Q: What does PBEsol give for LaRu2SiAs (I4mm, No. 107) (at 6 gigapascals)?
A: The lowest optical phonon at the zone centre (negative if imaginary) is 130.1 cm⁻¹.

Task: estimate the PBEsol result for ordered BeS0.5Te0.5 (I-42d, No. 122) ((001) biaxial strain, ε∥ = +3.6%, ε⊥ = 0).
Answer: lowest optical phonon at the zone centre (negative if imaginary) 118.4 cm⁻¹, mean electronic relative permittivity 6.657, long-wavelength refractive index (mean over directions) 2.580 and birefringence (extraordinary less ordinary index) -0.023

Q: What does BLYP give for TiAsH (F-43m)?
A: The lowest optical phonon at the zone centre (negative if imaginary) is -437.4 cm⁻¹.

Q: What does PBEsol give for YRu2GeSi (I4mm, No. 107)?
A: The volume is 16.8 Å³ per atom.

Q: What does PBEsol give for LaVO4 (I41/a, No. 88) (I41/a symmetry prior to optimization) (remark: without LO-TO splitting)?
A: The top optical phonon is 833 cm⁻¹.
Experiment gives LaVO4 (P21/c) a highest zone-centre phonon of 882 cm⁻¹ (single crystal, polarized Raman).

Q: What does GAM give for YCoH6 (R-3m, No. 166)?
A: The hole mass (harmonic mean over directions) is 0.370 m_e, the shear modulus (Hill average) is 42.29 GPa, the Young's modulus (Hill average) is 105.7 GPa, the elastic constant C11 is 155.7 GPa and the elastic constant C12 is 43.58 GPa.

Task: estimate the PET-OMat-S (machine-learned potential) result for Mg2ZnN2 (C2/m, No. 12).
Answer: volume 13.6 Å³ per atom

Q: What does TM give for Mn2FeSn (F-43m, No. 216)?
A: The energy of formation is 0.07 eV per atom.

Q: What does LDA give for FeSb2 (Pnnm)?
A: The volume is 18.7 Å³ per atom.
In experiments on it, the volume is 20.32 Å³/atom (diffraction).

Task: estimate the HSE06 result for AgAlSe2 (P3m1, No. 156) ((0001)-plane biaxial strain: -1%).
Answer: theoretical band gap 1.83 eV
Experiment gives unstrained AgAlSe2 (chalcopyrite, I-42d) a band gap of 2.55 eV.

Task: estimate the HSE06+D3 result for AgHS (Aem2, No. 39) ((100)-plane biaxial strain: -1.5%).
Answer: theoretical smallest direct gap 3.543 eV, energy relative to the unstrained cell 0.255 meV/atom and mean in-plane stress, positive in tension -0.205 GPa

Task: estimate the LDA result for CsYCdI6 (P312, No. 149).
Answer: lowest optical phonon at the zone centre (negative if imaginary) 17.39 cm⁻¹

Q: What does HSE06 give for ordered PbGe0.25Sn0.75 (P-43m, No. 215)?
A: The lowest optical phonon at the zone centre (negative if imaginary) is 24.21 cm⁻¹.

Task: estimate the PBEsol result for Ta3VWCr (Imm2, No. 44).
Answer: mean distance from V to its 14 nearest neighbours 2.902 Å

Q: What does PBEsol give for Cs2MgGeTe4 (I-42m, No. 121)?
A: The mean electron mass is 0.42 electron masses.

Task: estimate the LAK result for L1₂-ordered Pt3Ag (-1.6% uniaxial deformation along [001]).
Answer: volume 16.6 Å³ per atom
In the lab, unstrained Pt3Ag (Pm-3m) shows a volume of 14.83 Å³/atom (diffraction).